## Li₂H₄S₃ (space group #5)
r2SCAN results
cell volume per atom: 16.4 A^3/atom

## SrMnFe₃As₃ (space group #129)
PBE results
cell volume per atom: 16.7 A^3/atom

## Eu2O2(CO3) (space group Cmcm)
r2SCAN results
cell volume per atom: 12.9 A^3/atom

## ZnBe₂MoN₄ (space group #7)
r2SCAN results
cell volume per atom: 9.8 A^3/atom

## Li6Ir2Sn (space group P6/mmm)
r2SCAN results
cell volume per atom: 14.3 A^3/atom

## Cs₅CuSe₃ (space group #160)
PBE results
cell volume per atom: 49.2 A^3/atom

## Rb₂LuYO₄ (space group #51)
r2SCAN results
cell volume per atom: 16.6 A^3/atom

## lithium boron nitride (space group #12)
r2SCAN results
cell volume per atom: 9.2 A^3/atom
observed: Li3BN2 (P42/mnm): volume = 9.45 Å³/atom (diffraction)

## CoNi₅Ir (space group #63)
r2SCAN results
cell volume per atom: 11.2 A^3/atom

## Li₂CrO₃ (space group #70)
HSE06 results
cell volume per atom: 8.3 A^3/atom

## UB₈ (space group #166)
PBE results
cell volume per atom: 8.0 A^3/atom

## AgInSe2 (space group R-3m)
HSE06 results
cell volume per atom: 22.7 A^3/atom
observed: AgInSe2 (I-42d): volume = 27.27 Å³/atom (diffraction)